Simulation summary

With DFT (LDA), we obtain for orthorhombic ordered CaNi2Al1.5Ga0.5 (C222, orthorhombic) a calculated band gap of 0.00 eV.

Calculations on the (010) surface of GaAlS2Se (Cm) (11.2 Å film) with DFT-HSE06 yield a calculated band gap of 2.92 eV.

Calculations on the (110) facet of orthorhombic Ba4AsSe2 (Cmcm, orthorhombic) (slab thickness = 8.7 Å) with DFT-HSE06 yield a calculated band gap of 0.16 eV.

Calculations on MoRh4 (I4/mmm) with DFT-r2SCAN yield a calculated band gap of 0.00 eV.

Calculations on the (101) facet of tetragonal NiCuIn4 (P4/mmm, tetragonal) (slab thickness = 3.6 Å) with DFT-HSE06 yield a calculated band gap of 0.00 eV.

With DFT (LDA), we obtain for a (11-20) film of KScSe2 (about 14 Å thick (on the ordered crystal's own axes), with Ag for the outermost K) a calculated band gap of 1.20 eV.

Calculations on a slab cut parallel to the (100) plane of CaRuP (around 12 Å in thickness, indices relative to the ordered structure's axes) with DFT-HSE06 yield a calculated band gap of 0.00 eV.

Calculations on the (001) facet of monoclinic Au3Ag4Sn2 (C2/m, monoclinic) (slab thickness = 16.7 Å) with DFT-HSE06 yield a calculated band gap of 0.00 eV.

With DFT-HSE06, we obtain for orthorhombic ordered CuGa0.5Al0.5Te2 (Fmm2, orthorhombic) a calculated band gap of 1.09 eV. Experiment gives CuGa0.5Al0.5Te2 (alloy, I-42d) a band gap of 1.65 eV (film, optical absorption).

Calculations on a (100) film of SrCu2As2 (about 11 Å thick (on the ordered crystal's own axes)) with DFT-PBEsol yield a calculated band gap of 0.00 eV.

Calculations on a (001) film of TaRh2 (about 12 Å thick, with Ir for the outermost Rh) with DFT-HSE06 yield a calculated band gap of 0.00 eV.

Calculations on the (11-20) facet of rhombohedral Mg4Ag3Ge (R-3m, rhombohedral) (slab thickness = 4.7 Å) with DFT-HSE06 yield a calculated band gap of 0.00 eV.

Calculations on the (001) facet of orthorhombic PtNi2B (Cmcm, orthorhombic) (slab thickness = 10.5 Å) with DFT-HSE06 yield a calculated band gap of 0.00 eV.

With rVV10, we obtain for monoclinic PdNb2S4Se2 (C2/m, monoclinic) a calculated band gap of 0.00 eV.

With DFT-HSE06, we obtain for the (100) surface of BaAu2GaAl (I-4m2) (6.7 Å film) a calculated band gap of 0.00 eV.

With DFT-r2SCAN, we obtain for tetragonal HfUN2 (P4/mmm, tetragonal) a calculated band gap of 0.00 eV.

Calculations on the (010) facet of orthorhombic LaCrS3 (Pnma, orthorhombic) (slab thickness = 5.7 Å) with DFT-PBEsol yield a calculated band gap of 0.00 eV.

With HISS, we obtain for the (110) facet of tetragonal Hf2PdCu (P4/mmm, tetragonal) (slab thickness = 4.6 Å) a calculated band gap of 0.00 eV.

With DFT-HSE06, we obtain for monoclinic Sr5SnS6 (C2/m, monoclinic) a calculated band gap of 2.83 eV.

With DFT-r2SCAN, we obtain for the (001) facet of monoclinic Ti7Mn2 (C2/m, monoclinic) (slab thickness = 17.9 Å) a calculated band gap of 0.00 eV.

Calculations on trigonal NaLiZnTe2 (P3m1, trigonal) with DFT-HSE06 yield a calculated band gap of 1.77 eV.

With HSE12s, we obtain for the (100) facet of orthorhombic CaMg5Cu2 (Immm, orthorhombic) (slab thickness = 10.2 Å) a calculated band gap of 0.00 eV.

Calculations on the (110) facet of α-LiBi (slab thickness = 7.1 Å) with DFT-PBEsol yield a calculated band gap of 0.00 eV. Experiment gives bulk LiBi (P4/mmm) a band gap of 0 eV (a metal, no gap).

Calculations on the (11-20) facet of rhombohedral ordered ZnSe0.6Te0.4 (R3m, rhombohedral) (slab thickness = 6.2 Å) with vdW-DF yield a calculated band gap of 2.13 eV.

With DFT-r2SCAN, we obtain for tetragonal WPd3Cu2 (P4/mmm, tetragonal) a calculated band gap of 0.00 eV.

Calculations on trigonal Rh2Pd7 (P-31m, trigonal) with DFT-HSE06 yield a calculated band gap of 0.00 eV.

With HSEsol, we obtain for the (100) facet of tetragonal ScCo4Sb2 (P42/mnm, tetragonal) (slab thickness = 3.6 Å) a calculated band gap of 0.00 eV.

Calculations on the (10-10) surface of NbNi2 (P63/mmc) (12.3 Å film) with HSE03 yield a calculated band gap of 0.00 eV.

Calculations on a slab cut parallel to the (10-10) plane of Mn2Ge (~14 Å thick, outermost Mn replaced by Ni) with HSEsol yield a calculated band gap of 0.00 eV.

Calculations on monoclinic PdTeO3 (P21/m, monoclinic) with mTASK yield a calculated band gap of 1.18 eV.

Calculations on CrSCl (P3m1) with HISS yield a calculated band gap of 3.10 eV.

Calculations on the (111) surface of RhIn2 (Fm-3m) (10.9 Å film) with HISS yield a calculated band gap of 0.00 eV.